Compound; Space group; Case; Functional; Remark; Result; experiment
triclinic Ag2TaNb5O16; P1; -; vdW-DF2; -; cell volume per atom 13.5 Å³ per atom; -
SrGa4; Fmmm; -; PET-MAD-S 1.6 (machine-learned potential); -; cell volume per atom 20.8 Å³ per atom; SrGa4 (I4/mmm): volume 21.19 Å³/atom (diffraction)
rhombohedral Cd3Hg2Se5; R3m; (10-10) biaxial strain, ε = +1%; HSE06; -; calculated smallest direct gap 0.609 eV; -
Ti4Ga3Si5; Cm; -; PBEsol; without LO-TO splitting; highest Γ-point phonon frequency 386 cm^-1; -